We ran PBEsol on CaMg<sub>2</sub>Sb<sub>2</sub> (space group P-3m1) (external pressure of 2 GPa) (remark: without LO-TO splitting) and found that its highest-frequency Γ mode without LO–TO splitting is 254 1/cm.
We ran HSE06 on Na<sub>2</sub>GeN<sub>2</sub> (space group I4/mmm) ((100)-plane biaxial strain: +1.5%, cell clamped out of plane) and found that its calculated bandgap energy is 1.40 eV.
We ran r2SCAN on ScSn (space group Cmcm) (remark: without LO-TO splitting) and found that its highest-frequency Γ mode without LO–TO splitting is 228 1/cm.
When PdInSn (space group P6<sub>3</sub>mc) is calculated with LDA, the electronic density of states near the Fermi level (within about 0.2 eV) is 0.355 states/eV per atom.
When SrPbCdO<sub>2</sub>Br<sub>2</sub> (space group Cm) is calculated with HSE06, the cell volume per atom is 23.5 Å³/atom.
When NbBiO<sub>5</sub> (space group P4/n) is calculated with MGGAC, the calculated bandgap energy is 1.07 eV.
When In5AlP6 (space group P3m1) is calculated with LDA, the formation energy per atom is -0.26 eV atom⁻¹.
When LiNbO3-type zinc metastannate (+2% (11-20) biaxial strain) is calculated with PET-OMAD-S+D3(BJ) (machine-learned potential), the cell volume per atom is 11.3 Å³/atom.
When Cu<sub>2</sub>Au<sub>2</sub>SnPbO<sub>4</sub> (space group C2) is calculated with r2SCAN, the average electron effective mass is 0.44 m_0.
When FrCuO2 (space group Cmcm) is calculated with PBEsol+U, the ε<sub>s</sub> is 7.6.
When D03 Fe3Ga (space group Fm-3m) is calculated with r2SCAN+rVV10, the electronic density of states near the Fermi level (within about 0.2 eV) is 0.944 states/eV per atom, the mean Fermi velocity ⟨v<sub>F</sub>⟩ is 2.925 10⁵ m/s, the spin polarization around the Fermi energy is -65.18 % and the maximum spin magnetic moment on a single atom is 2.702 Bohr magnetons. Experimentally, it has an ordered moment of 1.7 μB (for Fe).
We ran PBEsol on gamma''-NbNi3 (space group I4/mmm) and found that its cell volume per atom is 11.9 Å³/atom. In the lab, it shows a volume of 12.14 Å³/atom (diffraction).
We ran r2SCAN+D3(BJ) on W2Ti2S7Se (space group P3m1) (+3% biaxial strain in the (0001) plane) and found that its wavenumber of the lowest-lying optical phonon at the Brillouin zone centre (negative if imaginary) is 14.36 1/cm.
We ran MS0 on NbCuNi<sub>6</sub> (space group Cmmm) and found that its formation energy per atom is -0.03 eV atom⁻¹.
When RbLaSnBr<sub>6</sub> (space group P312) is calculated with r2SCAN+SOC, the formation energy per atom is -1.85 eV atom⁻¹.
When Al<sub>4</sub>BP<sub>5</sub> (space group R3m) (with the lattice vectors of Al<sub>4</sub>BAs<sub>5</sub>) is calculated with PBEsol (remark: without LO-TO splitting), the highest-frequency Γ mode without LO–TO splitting is 648 1/cm.